Computed values

ZnCd$_{3}$TeSe$_{3}$ [R3m, #160] by MACE-MPA-0 (machine-learned potential) (remark: without LO-TO splitting) -> highest-frequency Γ mode without LO–TO splitting 170 cm-1
YCo$_{2}$NiGa$_{4}$ [R$\bar{3}$m, #166], uniaxial strain ∥ [0001]: -1.5%, transverse dimensions constant by MACE-MPA-0 (machine-learned potential) -> strain energy 1.615 meV per atom, σ$_{uniaxial}$ (tensile > 0) -2.247 GPa
MoWGe$_{4}$ [Cmmm, #65] by MACE-MPA-0 (machine-learned potential) -> mean atomic volume 15.6 Å³ per atom
UPdAs$_{2}$ [P4/nmm, #129] by PBEsol+SOC -> density of states N(E) averaged over approximately E$_{F}$ ± 0.4 eV 1.273 states/eV per atom, maximum site-projected spin moment 1.065 Bohr magnetons, magnitude of the largest atomic orbital magnetic moment 1.742 Bohr magnetons [observed: ordered moment = 1.69 μB (for U, 8.7 K, neutron diffraction)]
La$_{3}$NiGa$_{5}$ [P$\bar{6}$2m, #189] by DFT (PBEsol) -> mean atomic volume 21.3 Å³ per atom
Ca$_{2}$LaBiO$_{6}$ [R$\bar{3}$, #148] by DFT (r2SCAN) -> K$_{0}$ 114 GPa
Ga$_{3}$AlPAs$_{3}$ [P3m1, #156] by DFT (PBEsol) -> calculated band gap E$_{g}$ 0.82 eV
Ir$_{3}$Te$_{2}$ [R32, #155] by hybrid DFT (HSE06) -> density of states N(E) averaged over approximately E$_{F}$ ± 0.2 eV 0.452 states/eV per atom
YInRu$_{2}$O$_{7}$ [Imma, #74] by SevenNet-l3i5 (machine-learned potential) (remark: not the ground state) -> ΔH$_{f}$ -1.66 eV/atom
B19 TiAu by DFT (r2SCAN) -> a 4.604 Å, b-axis lattice constant 2.983 Å, c-axis length 4.923 Å, ρ 12.02 g/cm^3, nearest-neighbor distance averaged over all atoms 2.832 Å, minimum first-shell coordination distance d$_{min}$ of Au 2.832 Å [observed: a = 4.6, b = 2.93, c = 4.85 Å (powder, X-ray diffraction, on the paper's own axes)]
ZrPtGe$_{2}$ [P4/nmm, #129], at 4 GPa by DFT (r2SCAN) -> density of states N(E) averaged over approximately E$_{F}$ ± 0.2 eV 0.446 states/eV per atom
TiPt$_{7}$ [I4/mmm, #139] by GFN1-xTB (tight binding) -> mean atomic volume 16.8 Å³ per atom
Ba$_{2}$HfSe$_{4}$ [I4/mmm, #139] by hybrid DFT (HSE06) -> calculated band gap E$_{g}$ 1.16 eV
MgV2B6 [P6/mmm] by PET-OMat-S (machine-learned potential) -> C44 180.4 GPa, Poisson's ratio (Voigt–Reuss–Hill average) 0.146, longitudinal wave speed c$_{L}$ in a polycrystal 10.60 km/s, polycrystalline transverse sound velocity 6.826 km/s, Debye temperature derived from elastic moduli 1104 K
carbon ditelluride [P4$_{2}$/mnm, #136], at 2 GPa by MN12-SX -> calculated band gap E$_{g}$ 0.67 eV
nickel [R$\bar{3}$m, #166] by MS-B86bl -> calculated band gap E$_{g}$ 0.00 eV [observed: Ni (Fm-3m): band gap = 0 eV (a metal, no gap)]
Ti$_{3}$Mo$_{2}$C$_{2}$N$_{3}$ [R3m, #160], at 12 GPa by DFT (PBEsol) -> density of states N(E) averaged over approximately E$_{F}$ ± 0.2 eV 0.411 states/eV per atom
C$_{10}$H$_{2}$CuF$_{12}$O$_{4}$ [P$\bar{1}$, #2], at 1 GPa by optB86b-vdW -> net magnetization 0.03 μB/atom
MgAlInSiO6 [R3] by MVS -> calculated smallest valence-to-conduction band gap at the same k-point 5.035 eV
CaLa$_{2}$ZrO$_{6}$ [R$\bar{3}$, #148] by hybrid DFT (HSE06) -> optical absorption threshold at 10 per micron 6.421 eV, optical reflectivity at a wavelength of 589 nm 10.78 %, real part of the complex refractive index at 589 nm 1.977, absorption index k at 589 nm 0.000, real part of the complex refractive index at 193 nm 2.734, absorption index k at 193 nm 0.147
ZrFe$_{2}$Sb [P6$_{3}$/mmc, #194] by HSE12 (remark: not the ground state) -> density of states N(E) averaged over approximately E$_{F}$ ± 0.2 eV 0.303 states/eV per atom, spin polarization ratio near the Fermi energy -61.02 %, maximum site-projected spin moment 3.096 Bohr magnetons
niobium gallium carbide [R$\bar{3}$m, #166] by hybrid DFT (HSE06) -> density of states N(E) averaged over approximately E$_{F}$ ± 0.2 eV 0.358 states/eV per atom, average v$_{F}$ 5.849 10⁵ m/s, Voigt–Reuss–Hill shear modulus 77.40 GPa, Young's modulus (Voigt–Reuss–Hill average) 202.4 GPa, C11 330.0 GPa, C12 99.38 GPa
cubic strontium titanate, (111) in-plane biaxial strain of -2.4% by DFT (PBEsol) (remark: doubtful) -> min. optical phonon freq. at Γ (imag. as negative) -36.73 cm-1
TaVPt$_{2}$Se$_{8}$ [P$\bar{1}$, #2] by r2SCAN+rVV10 -> ρ 7.813 g/cm^3, nearest-neighbor distance averaged over all atoms 2.532 Å, a 6.886 Å, b-axis lattice constant 6.984 Å, c-axis length 7.202 Å, ⟨d$_{NN}$⟩ (Pt site, 6-fold coordination) 2.525 Å